First-principles data

Calculations on Y₃NbO₇ in Cmmm (at p = 10 GPa) with PW91 yield a calculated bandgap energy of 2.59 eV.

Calculations on La₄LuSc₃O₁₂ in P-1 (shear strain of +4.5% between the [010] and [100] directions) with r²SCAN yield a calculated bandgap energy of 4.34 eV.

Calculations on MgPtMnO₄ in Imma (without spin polarization) with GGA-PBEsol yield a calculated bandgap energy of 0.00 eV.

Calculations on O3-NaCoO₂ in R-3m (ε = +2.4% along [1-100], all other strain components zero) with HSE yield a calculated bandgap energy of 3.93 eV.

With r2SCAN+rVV10, we obtain for Ag₄In in P-6m2 a calculated bandgap energy of 0.00 eV.

Calculations on Janus SnSSe in P3m1 (ε_biax = -1.6% in the (0001) plane) with HSE06@PBE yield a calculated bandgap energy of 1.35 eV. In the lab, SnSSe (alloy, P-3m1) shows a band gap of 1.59 eV (nanostructure, diffuse reflectance).

Calculations on rock-salt YN in Fm-3m (-4.5% uniaxial strain along [110]) with HSE yield a calculated bandgap energy of 0.76 eV. When unstrained YN (Fm-3m) is measured, the band gap is 1.5 eV.

Calculations on rhombohedral LaAlO₃ with PW91 yield a calculated bandgap energy of 4.06 eV. In the lab, it shows a band gap of 5.6 eV (perovskite).

With HSE06@PBE, we obtain for cubic perovskite CsCaBr3 in Pm-3m a calculated bandgap energy of 5.56 eV.

Calculations on K₃Sb in P6₃/mmc (+2% equibiaxial strain in (0001), other strain components zero) with HSE06@PBE yield a calculated bandgap energy of 0.90 eV. Experimentally, K3Sb (hexagonal, P63/mmc) has a band gap of 1.1 eV (n-type photocathode).

Calculations on SiTa in I-4m2 with GGA-PBEsol yield a calculated bandgap energy of 0.00 eV.

Calculations on Zn₂SSe in P-4m2 (+1.5% equibiaxial strain in (001), other strain components zero) with GGA-PBEsol yield a calculated bandgap energy of 1.25 eV.